DFT-PBEsol gives the Ta2VFe3(10-10) surface (space group P63/mmc) (12.6 Å thick film) a calculated energy gap of 0.00 eV.

DFT (r2SCAN) gives the MgLa2Cu2(101) surface (space group P4/mbm) (3.5 Å thick film) a calculated energy gap of 0.00 eV.

DFT (r2SCAN) predicts that NbWPtAl3 (space group R3m) has a calculated energy gap of 0.00 eV.

DFT-PBEsol gives a (110)-oriented film of AgBr (approximately 14 Å thick) a calculated energy gap of 0.57 eV.

PBEsol+D3(BJ) gives the ordered Mg0.4Cd0.6Te(100) surface (space group I-4m2) (4.6 Å thick film) a calculated energy gap of 2.46 eV. Measurements on Mg0.4Cd0.6Te (alloy, F-43m) find a band gap of 2.35 eV (film, 5 K).

HISS gives a two-dimensional structure of Bi3SbS2Te4 (space group Pm) (number of layers: 2) a calculated energy gap of 0.71 eV.

DFT-PBEsol gives Cd5BeS3Te3 (space group Cm) a calculated energy gap of 0.74 eV.

r2SCAN+rVV10 predicts that Y2ScAg (space group P4/mmm) has a calculated energy gap of 0.00 eV.

r2SCAN+rVV10 predicts that the (100) surface of CoPt2 (space group I4/mmm) (5.4 Å film) has a calculated energy gap of 0.00 eV.

hybrid DFT (HSE06) predicts that a (0001)-oriented film of Ta2WCo9 (thickness ≈ 12 Å, indexed as {111} in the underlying cubic cell, Rh substituted for the outermost Co) has a calculated energy gap of 0.00 eV.

DFT (LDA) predicts that a (100)-oriented film of HfPtPd2 (~10 Å thick ({110} of the parent tetragonal lattice), outermost Pd replaced by Ag) has a calculated energy gap of 0.00 eV.

DFT-PBEsol predicts that the (001) surface of Ni8Sb (space group I4/mmm) (5.4 Å film) has a calculated energy gap of 0.00 eV.

HISS gives MoPt2SiGe2 (space group Pmc21) a calculated energy gap of 0.00 eV.

PBEsol+SOC gives TmMn2Ge2 (space group I4/mmm) a calculated energy gap of 0.00 eV.

hybrid DFT (HSE06) gives the Mn3B2(101) surface (space group P4/mbm) (3.8 Å thick film) a calculated energy gap of 0.00 eV.

hybrid DFT (HSE06) predicts that RuPt (space group P4/mmm) has a calculated energy gap of 0.00 eV.

vdW-DF-cx gives a (101) film of Ag2Cu3 (about 8 Å thick, with Ti for the outermost Ag) a calculated energy gap of 0.00 eV.

rVV10 predicts that a two-dimensional structure of AgSb2F12 (space group P-1) (number of layers: 2) has a calculated energy gap of 0.00 eV.

TASK gives Ga4PAs2Sb (space group P-4m2) a calculated energy gap of 1.27 eV.

HSE03 gives the Ba2GeO2Te2(010) surface (space group P21/m) (12.8 Å thick film) a calculated energy gap of 1.96 eV.

SOGGA predicts that the Heusler NbCo2Al(110) surface (space group Fm-3m) (6.3 Å thick film) has a calculated energy gap of 0.00 eV.

hybrid DFT (HSE06) predicts that the Ba2InO3Br(100) surface (space group P4/nmm) (4.2 Å thick film) has a calculated energy gap of 2.88 eV.

hybrid DFT (HSE06) predicts that MgCd3SeTe3 (space group Pm) has a calculated energy gap of 1.51 eV.

DFT (r2SCAN) predicts that Na4Y2ScInSe8 (space group C2/m) has a calculated energy gap of 0.94 eV.